Calculated properties

The (0001) surface of Cu3Sn (P63/mmc) (6.4 Å film) was studied in BLYP, where its calculated band gap equals 0.00 eV. In experiments on bulk Cu3Sn (Cmcm), the band gap is 0 eV (metallic, no gap).
The neutral W vacancy (next to 6 S) in ordered WS1.5Se0.5 (P3m1) (supercell size: 24 atoms) was studied in rev-vdW-DF2, where its mean outward shift of the defect site's first shell of neighbours equals 0.019 Å and its largest shift of a host atom equals 0.086 Å.
Bi4Sb4S6Te3Se3 (Pm) was studied in PBE+D3, where its energy of mixing from Bi2Sb2S3Se3 and Bi2Sb2S3Te3 in the Cm structure equals 10.75 meV/atom.
HfZrTiSiO8 (Imm2) was studied in PBEsol, where its density equals 6.077 g/cm³, its mean distance to the nearest neighbour equals 1.877 Å, its lattice constant a equals 6.499 Å, its lattice constant b equals 6.566 Å, its lattice constant c equals 6.066 Å and its mean distance from Ti to its 6 nearest neighbours equals 1.974 Å.
Within optB86b-vdW, Pb3ZrTi2O9 (Pm) (remark: doubtful: it includes the strain energy of another functional's geometry) is found to have a formation energy of -2.59 eV per atom.
Within PBEsol, K2NiF4 (potassium tetrafluoronickelate(II)) (Fmmm) is found to have a largest spin moment on one atom of 1.572 μB. Experiment gives K2NiF4 (K2NiF4 type, I4/mmm) an ordered moment of 2 μB (for Ni).
A neutral Se interstitial in HfZr3SSe7 (P3m1) (36-atom host supercell, chemical potentials taken from the elemental phases) was studied in r²SCAN+rVV10 (remark: doubtful: it includes the strain energy of another functional's geometry), where its formation energy equals 1.82 eV.
Within r²SCAN+rVV10, MgCdS2 (P3m1) is found to have a volume of 23.8 Å³ per atom.
A nanosheet of SnGeS2TeSe was studied in PBEsol, where its work function equals 5.27 eV.
ordered Na0.5Li0.5Cl(11-20) (R-3m) (t_film = 9.4 Å) was studied in HSE06@PBE, where its ionization potential equals 7.37 eV.
Within PBE, AgIn2(10-11) (P-3m1) (t_film = 13.4 Å) is found to have a work function of 3.95 eV.
C54-titanium disilicide(001) (t_film = 10.7 Å) was studied in PBE, where its work function equals 3.68 eV. Experimentally, TiSi2 (Fddd) has a work function of 4 eV (approximate mid-value of reported values).